Calculated properties

PET-OMat-S+D3(BJ) (machine-learned potential) run on lithium aluminum bromide (LiAlBr4) [P-4m2, No. 115] (remark: without LO-TO splitting) finished: maximum zone-center phonon frequency (no LO-TO splitting) = 317 cm-1
r2SCAN run on BaSnZr2O6 [Pmm2, No. 25] (remark: without LO-TO splitting) finished: maximum zone-center phonon frequency (no LO-TO splitting) = 697 cm-1
PBEsol run on cubic SrTiO3 [Pm-3m], -2.4% uniaxial strain along [110] (remark: without LO-TO splitting) finished: maximum zone-center phonon frequency (no LO-TO splitting) = 569 cm-1; vs experimental value: unstrained SrTiO3 (cubic perovskite, Pm-3m): highest zone-centre phonon 546 cm⁻¹ (earlier experimental reports)
LDA run on marcasite iron disulphide [Pnnm, No. 58], +1% biaxial strain in the (001) plane (remark: without LO-TO splitting) finished: maximum zone-center phonon frequency (no LO-TO splitting) = 481 cm-1; vs experimental value: unstrained FeS2 (Pnnm): highest zone-centre phonon 455 cm⁻¹ (Raman scattering)
rVV10 run on Ti2CO2 [I4/mmm, No. 139] (remark: without LO-TO splitting) finished: maximum zone-center phonon frequency (no LO-TO splitting) = 711 cm-1
PBE run on willemite-II silicon nitride [I-43d, No. 220] (remark: without LO-TO splitting) finished: maximum zone-center phonon frequency (no LO-TO splitting) = 906 cm-1; vs experimental value: Si3N4 (P63/m): highest zone-centre phonon 1047 cm⁻¹ (Raman)
PBE+D3(BJ) run on Cd3HgS2Se2 [Pmm2, No. 25] (remark: without LO-TO splitting) finished: maximum zone-center phonon frequency (no LO-TO splitting) = 269 cm-1
EAM (force field) run on ZrTaW2Mo4 [R-3m, No. 166] (remark: without LO-TO splitting) finished: maximum zone-center phonon frequency (no LO-TO splitting) = 238 cm-1
r2SCAN run on Ba3SnHf2O9 [P4/mmm, No. 123] (remark: without LO-TO splitting) finished: maximum zone-center phonon frequency (no LO-TO splitting) = 733 cm-1
PBEsol run on Lu2Si2O7 [P21/m] (remark: without LO-TO splitting) finished: maximum zone-center phonon frequency (no LO-TO splitting) = 1033 cm-1
PBE run on germanium oxide (GeO2) [Pnma, No. 62] (remark: without LO-TO splitting) finished: maximum zone-center phonon frequency (no LO-TO splitting) = 874 cm-1; vs experimental value: GeO2 (rutile, P42/mnm): highest zone-centre phonon 870 cm⁻¹ (single crystal, B2g, Raman)
PET-MAD-S 1.6 (machine-learned potential) run on SnGeSeTe [Pmm2, No. 25], +1.5% biaxial strain in the (001) plane (remark: without LO-TO splitting) finished: maximum zone-center phonon frequency (no LO-TO splitting) = 166 cm-1
PET-OMat-S (machine-learned potential) run on PbSn4S5 [I4/mmm] (remark: without LO-TO splitting) finished: maximum zone-center phonon frequency (no LO-TO splitting) = 216 cm-1
PBEsol run on AgAu3O2 [R-3m, No. 166] (remark: without LO-TO splitting) finished: maximum zone-center phonon frequency (no LO-TO splitting) = 565 cm-1
PET-OMAD-S (machine-learned potential) run on cubic cadmium selenide [F-43m, No. 216], at 2 GPa (remark: without LO-TO splitting) finished: maximum zone-center phonon frequency (no LO-TO splitting) = 178 cm-1; vs experimental value: CdSe (zincblende, F-43m) at ambient pressure: zone-centre TO phonon 169 cm⁻¹ (300 K)
LDA run on rock-salt CdTe [Fm-3m] (remark: without LO-TO splitting) finished: maximum zone-center phonon frequency (no LO-TO splitting) = 91 cm-1; vs experimental value: CdTe (F-43m): highest zone-centre phonon 141 cm⁻¹ (Raman scattering)
MACE-MPA-0 (machine-learned potential) run on Ru4GeSi3 [R3, No. 146] (remark: without LO-TO splitting) finished: maximum zone-center phonon frequency (no LO-TO splitting) = 416 cm-1
PET-OMat-S (machine-learned potential) run on TaNbC2 [P-6m2] (remark: without LO-TO splitting) finished: maximum zone-center phonon frequency (no LO-TO splitting) = 658 cm-1
PET-OMat-S (machine-learned potential) run on InGa2PAs2 [P3m1, No. 156], +3% uniaxial strain along [11-20], other dimensions held (remark: without LO-TO splitting) finished: maximum zone-center phonon frequency (no LO-TO splitting) = 305 cm-1
PET-OMat-S (machine-learned potential) run on Co2NiIn3 [P-3m1, No. 164] (remark: without LO-TO splitting) finished: maximum zone-center phonon frequency (no LO-TO splitting) = 186 cm-1
PET-OMat-S (machine-learned potential) run on Zn6MnO8 [Fm-3m, No. 225] (remark: without LO-TO splitting) finished: maximum zone-center phonon frequency (no LO-TO splitting) = 538 cm-1
PET-MAD-S 1.6+D3(BJ) (machine-learned potential) run on GaAl2As3 [P3m1] (remark: without LO-TO splitting) finished: maximum zone-center phonon frequency (no LO-TO splitting) = 384 cm-1
PET-OMat-S (machine-learned potential) run on A15 Ta3Au (remark: without LO-TO splitting) finished: maximum zone-center phonon frequency (no LO-TO splitting) = 220 cm-1
MEAM (force field) run on Co4NiAl5 [P4/m] (remark: without LO-TO splitting) finished: maximum zone-center phonon frequency (no LO-TO splitting) = 413 cm-1
PET-OMat-S (machine-learned potential) run on Fe2CoPdB4 [Pm] (remark: without LO-TO splitting) finished: maximum zone-center phonon frequency (no LO-TO splitting) = 763 cm-1
PBE run on Na3MgYSe4 [P-43m, No. 215] (remark: without LO-TO splitting) finished: maximum zone-center phonon frequency (no LO-TO splitting) = 274 cm-1
GFN1-xTB (tight binding) run on ZrWS3Se [P3m1, No. 156] (remark: doubtful: it relaxed to a cell whose proportions differ from the given one's by over 8%; without LO-TO splitting) finished: maximum zone-center phonon frequency (no LO-TO splitting) = 378 cm-1
LDA run on Ti2N2ClBr [Pmm2, No. 25] (remark: without LO-TO splitting) finished: maximum zone-center phonon frequency (no LO-TO splitting) = 676 cm-1
PBEsol run on GaAl2PAs2 [P3m1], +1% uniaxial strain along [0001] (remark: without LO-TO splitting) finished: maximum zone-center phonon frequency (no LO-TO splitting) = 414 cm-1
PBE run on Ga3PAs2 [Cm, No. 8], +2% uniaxial strain along [010] (remark: without LO-TO splitting) finished: maximum zone-center phonon frequency (no LO-TO splitting) = 333 cm-1
PBEsol run on yttrium orthoaluminate (YAlO3) [R-3c, No. 167], on the lattice of LaAlO3 (remark: without LO-TO splitting) finished: maximum zone-center phonon frequency (no LO-TO splitting) = 683 cm-1
PBEsol run on YSc2N3 [P-3m1, No. 164], -1% uniaxial strain along [0001] (remark: without LO-TO splitting) finished: maximum zone-center phonon frequency (no LO-TO splitting) = 616 cm-1